GGA-PBEsol gives Y6InGaN8 (space group C2/m) a theoretical band gap of 0.7 eV. GGA-PBEsol gives SiGe2 (space group P3m1) a density of 4.407 g/cm³, a mean distance to the nearest neighbour of 2.403 Å, a lattice constant a of 3.949 Å, a lattice constant c of 19.34 Å and a mean distance from the Si site to its 4 nearest neighbours of 2.397 Å. Stillinger-Weber (force field) gives CdZnSSe (space group P3m1) (+2.4% uniaxial strain along [0001]) an energy relative to the unstrained cell of 4.350 meV/atom and a uniaxial stress, positive in tension of 2.485 GPa. HSE03 predicts that β-Ge3N4 (space group P63/m) has a theoretical band gap of 3.3 eV. GGA-PBEsol gives TiTa2ZrSi4 (space group Pmmm) (at 3 GPa) a volume of 15 Å³ per atom. GGA-PBEsol gives NiCoFePd (space group Pmm2) a volume of 12 Å³ per atom. GGA-PBEsol gives Al5Ni2CoRu (space group Pmm2) (at 16 GPa) a lattice constant a of 3.879 Å, a lattice constant b of 3.984 Å, a lattice constant c of 7.780 Å, a density of 5.694 g/cm³, a mean distance to the nearest neighbour of 2.318 Å and a shortest distance from Ru to its first shell of neighbours of 2.349 Å. PET-OMat-S (machine-learned potential) predicts that ZnMn2S3 (space group C2/m) (atomic ordering with C2/m symmetry) (remark: not the ground state) has a transverse speed of sound in a polycrystal of 2.918 km/s and an elastic Debye temperature of 374.0 K. GGA-PBEsol predicts that LaAlH6 (space group R-3m) has a lattice constant a of 6.435 Å, a lattice constant c of 6.248 Å, a density of 3.823 g/cm³, a mean distance to the nearest neighbour of 1.817 Å, a shortest distance from La to its first shell of neighbours of 2.389 Å and a longest distance from La to its first shell of neighbours of 2.406 Å. When it is measured, a = 6.527, c = 6.321 Å (powder, diffraction refinement). r²SCAN gives HgNa2I4 (space group I-4) a lattice constant a of 6.794 Å, a lattice constant c of 13.26 Å, a density of 4.092 g/cm³, a mean distance to the nearest neighbour of 2.906 Å, a shortest distance from Na to its first shell of neighbours of 3.061 Å and a longest distance from Na to its first shell of neighbours of 3.081 Å. HSE06@PBE predicts that an ultrathin sheet of Pt4SeS7 (under an in-plane biaxial strain of +2%) has a theoretical smallest direct gap of 2.448 eV. GGA-PBE gives gallia (space group P-3m1) a theoretical band gap of 2.4 eV. When Ga2O3 (C2/m) is measured, the band gap is 4.9 eV (direct).